In the lab, V3Si (Pm-3n) shows a longitudinal speed of sound of 7.116 km/s (ultrasonic), a transverse speed of sound of 3.82 km/s (by ultrasound) and a Debye temperature of 330 K. Calculations on A15 V3Si in Pm-3n, cubic with PET-OMat-S (machine-learned potential) (remark: doubtful: the cell is unstable against strain in DFT) yield a longitudinal sound speed in the polycrystalline material of 6.802 km/s, a speed of sound (shear waves, polycrystal) of 3.494 km/s and a Debye temperature from elastic constants of 495.6 K.

With GGA-PBEsol, we obtain for Rh3Co7 in Amm2, orthorhombic a longitudinal sound speed in the polycrystalline material of 6.160 km/s, a speed of sound (shear waves, polycrystal) of 3.359 km/s and a Debye temperature from elastic constants of 493.7 K.

Calculations on Al2In2AsSb3 in C2, monoclinic with MACE-MPA-0 (machine-learned potential) yield a longitudinal sound speed in the polycrystalline material of 3.974 km/s, a speed of sound (shear waves, polycrystal) of 2.104 km/s and a Debye temperature from elastic constants of 222.9 K.

With GGA-PBEsol, we obtain for KTlHgSnTe4 in I222, orthorhombic a longitudinal sound speed in the polycrystalline material of 2.389 km/s, a speed of sound (shear waves, polycrystal) of 1.355 km/s and a Debye temperature from elastic constants of 141.4 K.

Calculations on Be2Zn2TeS3 in Cm, monoclinic with GGA-PBEsol yield a longitudinal sound speed in the polycrystalline material of 5.478 km/s, a speed of sound (shear waves, polycrystal) of 3.026 km/s and a Debye temperature from elastic constants of 378.4 K.

Calculations on MgLi2SiSe2S2 in C2 with optB88-vdW yield a longitudinal sound speed in the polycrystalline material of 4.872 km/s, a speed of sound (shear waves, polycrystal) of 2.539 km/s and a Debye temperature from elastic constants of 301.6 K.

Calculations on VRu3 in Pm-3m, cubic with PET-OMat-S (machine-learned potential) yield a longitudinal sound speed in the polycrystalline material of 6.268 km/s, a speed of sound (shear waves, polycrystal) of 3.365 km/s and a Debye temperature from elastic constants of 467.3 K.

Calculations on Fe4Pt2Pd3 in C2/m, monoclinic with GGA-PBEsol yield a longitudinal sound speed in the polycrystalline material of 5.087 km/s, a speed of sound (shear waves, polycrystal) of 2.630 km/s and a Debye temperature from elastic constants of 368.2 K.

With GGA-PBEsol, we obtain for irarsite (IrAsS) in P213 a longitudinal sound speed in the polycrystalline material of 5.815 km/s, a speed of sound (shear waves, polycrystal) of 3.396 km/s and a Debye temperature from elastic constants of 444.6 K.

With HISS, we obtain for VSn2O6 in C2/m, monoclinic a longitudinal sound speed in the polycrystalline material of 6.651 km/s, a speed of sound (shear waves, polycrystal) of 3.501 km/s and a Debye temperature from elastic constants of 516.1 K.

Calculations on FeMn2Pd2Ni3 in P2/m with r²SCAN (remark: not the ground state) yield a longitudinal sound speed in the polycrystalline material of 5.128 km/s, a speed of sound (shear waves, polycrystal) of 2.531 km/s and a Debye temperature from elastic constants of 360.0 K.

With GGA-PBEsol, we obtain for MgInBi in F-43m, cubic a longitudinal sound speed in the polycrystalline material of 2.933 km/s, a speed of sound (shear waves, polycrystal) of 1.420 km/s and a Debye temperature from elastic constants of 155.3 K.

Calculations on LiCd2GaSe3S in Cm, monoclinic with GGA-PBEsol yield a longitudinal sound speed in the polycrystalline material of 3.788 km/s, a speed of sound (shear waves, polycrystal) of 1.868 km/s and a Debye temperature from elastic constants of 214.2 K.

In the lab, AlN (P63mc) shows a longitudinal speed of sound of 10.4 km/s and a transverse speed of sound of 6.396 km/s (single crystal, average of measured single-crystal elastic constants). In the lab, AlN (wurtzite, P63mc) shows a Debye temperature of 1150 K. Calculations on B1 AlN with HSE06 yield a longitudinal sound speed in the polycrystalline material of 12.03 km/s, a speed of sound (shear waves, polycrystal) of 7.605 km/s and a Debye temperature from elastic constants of 1236 K.

Calculations on In3AlGa2As3Sb3 in P31m, trigonal with GGA-PBEsol yield a longitudinal sound speed in the polycrystalline material of 4.090 km/s, a speed of sound (shear waves, polycrystal) of 2.243 km/s and a Debye temperature from elastic constants of 243.8 K.

Calculations on Sc6In2O in Fm-3m, cubic with SevenNet-l3i5 (machine-learned potential) yield a longitudinal sound speed in the polycrystalline material of 5.005 km/s, a speed of sound (shear waves, polycrystal) of 2.677 km/s and a Debye temperature from elastic constants of 326.7 K.

Calculations on BeZn2Te2Se in Cm, monoclinic with GGA-PBEsol yield a longitudinal sound speed in the polycrystalline material of 4.195 km/s, a speed of sound (shear waves, polycrystal) of 2.308 km/s and a Debye temperature from elastic constants of 265.1 K.

With MACE-MPA-0 (machine-learned potential), we obtain for ScZr3O in Pm-3m a longitudinal sound speed in the polycrystalline material of 5.562 km/s, a speed of sound (shear waves, polycrystal) of 3.123 km/s and a Debye temperature from elastic constants of 388.8 K.

With LDA, we obtain for In3AlGa2Sb6 in P31m, trigonal a longitudinal sound speed in the polycrystalline material of 3.889 km/s, a speed of sound (shear waves, polycrystal) of 2.160 km/s and a Debye temperature from elastic constants of 228.4 K.

With GGA-PBEsol, we obtain for Ru3Co2Ni2 in Cm, monoclinic a longitudinal sound speed in the polycrystalline material of 6.523 km/s, a speed of sound (shear waves, polycrystal) of 3.634 km/s and a Debye temperature from elastic constants of 531.3 K.

Calculations on YScZr6Cu4 in I4mm with GGA-PBEsol yield a longitudinal sound speed in the polycrystalline material of 4.857 km/s, a speed of sound (shear waves, polycrystal) of 2.549 km/s and a Debye temperature from elastic constants of 317.0 K.

With GGA-PBEsol, we obtain for perovskite YRuO3 a longitudinal sound speed in the polycrystalline material of 6.496 km/s, a speed of sound (shear waves, polycrystal) of 3.098 km/s and a Debye temperature from elastic constants of 464.2 K.

Calculations on ZrNbMn2 in Fm-3m, cubic with SevenNet-l3i5 (machine-learned potential) yield a longitudinal sound speed in the polycrystalline material of 4.794 km/s, a speed of sound (shear waves, polycrystal) of 1.794 km/s and a Debye temperature from elastic constants of 242.0 K.

With GGA-PBEsol, we obtain for MnRh6Al5 in Cmmm, orthorhombic a longitudinal sound speed in the polycrystalline material of 6.518 km/s, a speed of sound (shear waves, polycrystal) of 3.634 km/s and a Debye temperature from elastic constants of 509.9 K.